DFT results

According to B1WC, a Br atom occupying a S lattice site (site 1 of 3) in orthorhombic Cu2AgPS4 in Pmn21 (1 in 16) has a theoretical E_LUMO − E_HOMO of 0.948 eV, a net spin magnetic moment per cell of 1 μB and a maximum site-projected spin moment of 0.198 μB.

At the HSE06 level, a Si atom occupying a P lattice site in monoclinic AgScP2O7 in C2 (1 in 6) shows a theoretical maximum bandgap in the neighbourhood of the Fermi energy of 4.402 eV, a net spin magnetic moment per cell of 1 μB and a maximum site-projected spin moment of 0.301 μB.

According to PBEsol, hexagonal HfNbCSn(11-20) in P63mc (8.1 Å film) has a work function Φ of 3.84 eV.

At the PBEsol level, hexagonal In3CuIr2Mg3 in P-62m (remark: without LO-TO splitting) shows a highest-frequency Γ mode without LO–TO splitting of 262 1/cm.

According to PBEsol+DMFT, a Nb atom occupying a Mo lattice site in tetragonal Ir6FeMo in P4/mmm (1 in 4) (remark: not the ground state) has a maximum dynamically screened moment of a d shell in the paramagnetic state of 2.275 μB and a maximum short-time (τ = 0) d-shell moment of 2.642 μB.

According to r2SCAN, a Zn atom occupying a Pd lattice site (5-fold site) in orthorhombic Ga4Pd3PtBa2 in C222 (1 in 9) (remark: doubtful: it includes the strain energy of another functional's geometry) has a substitution energy of 0.92 eV.

According to PBEsol, a (100) film of YMnSiN (about 7 Å thick (on the ordered crystal's own axes), with Ni for the outermost Mn) has a net magnetic moment μ of 0.17 Bohr magnetons per atom.

According to HSEsol, monoclinic BaAs3(010) in P21/c (7.8 Å film) (remark: doubtful: the gap is so narrow that the bands may be crossed or inverted) has a theoretical direct band gap of 0.177 eV.

At the SG4 level, a neutral Ba-on-Ca antisite defect in tetragonal ordered Ba0.75Ca0.25 in P4/mmm (32-atom cell, Ca-rich) (remark: doubtful: it includes the strain energy of another functional's geometry) shows an E_form of -0.17 eV.

According to PET-OMat-S (machine-learned potential), SrRh2Ga2 in I4/mmm has an atomic volume of 19.8 Å³/atom.

According to SCAN+rVV10, a C atom occupying a B lattice site in trigonal AuNi3YB in P-31m (1 in 6) (remark: doubtful: it includes the strain energy of another functional's geometry) has a substitution energy of 1.13 eV.

At the PBEsol level, tetragonal AlGa4Pd3Y2 in P-4m2 (remark: doubtful: it relaxed to a cell whose proportions differ from the given one's by over 8%) shows a N(E) within ~0.4 eV of EF of 0.518 states/eV per atom.

According to EAM (force field), orthorhombic Cu5Au6Ni in Immm has a G_VRH of 32.74 GPa, a VRH Young's modulus of 90.20 GPa, a Voigt-Reuss-Hill Poisson ratio ν_VRH of 0.378, a longitudinal sound velocity vl (polycrystalline) of 3.327 km/s, a vt (polycrystal) of 1.476 km/s and a θD from the mean sound velocity of 204.1 K.

According to PET-OMat-S (machine-learned potential), an As atom occupying a Ge lattice site in hexagonal AuLaGe in P-6m2 (1 in 12) has a substitution energy of -0.58 eV.

According to r2SCAN, rhombohedral WB2(11-20) in R-3m (4.5 Å film) has a theoretical Eg of 0.00 eV. In the lab, bulk WB2 (P63/mmc) shows a band gap of 0 eV (metallic, no gap).

According to r2SCAN, a Hf atom occupying a Zr lattice site in rhombohedral Zr3ScO in R-3m (1 in 21) has a N(E) within ~0.4 eV of EF of 0.900 states/eV per atom.

At the HSE06 level, a neutral missing Zn atom (site 1 of 3) in tetragonal Zn5NbZr4 in P4/mmm (40-atom cell, from the pure elements) (remark: doubtful: it includes the strain energy of another functional's geometry) shows an E_form of 1.99 eV.

According to r2SCAN, an As atom occupying a S lattice site (next to 4 Pb and 2 Sn) in monoclinic SnPb7S6Se2 in P2/m (1 in 12) has a theoretical maximum bandgap in the neighbourhood of the Fermi energy of 0.244 eV and a theoretical E_LUMO − E_HOMO of 0.000 eV.

According to MS1, tetragonal Ir4Ti4Zr5 in I4/m (remark: doubtful: it includes the strain energy of another functional's geometry) has an E_f of -0.68 eV per atom.

At the PBEsol level, a neutral As-on-P antisite (next to 3 Al and 1 In) in In4Al4P3As5 in Cm (32-atom cell, from the pure elements) shows an E_form of 0.16 eV.

At the LDA level, the (100) surface of LaAg2Zn2 in I4/mmm (4.3 Å film) (remark: doubtful: it includes the strain energy of another functional's geometry) shows a surface energy of 1.13 J m⁻².

At the SCAN+rVV10 level, cubic RhPS in P213 (remark: doubtful: it includes the strain energy of another functional's geometry) shows an E_f of -0.92 eV per atom.

At the r2SCAN level, the (010) surface of Cd2HgTe3 in Cc (20.7 Å film) shows an E_vac − E_VBM of 5.39 eV.

According to PBEsol, hexagonal InAgNi2 in P-6m2 has a N(E) within ~0.4 eV of EF of 0.964 states/eV per atom.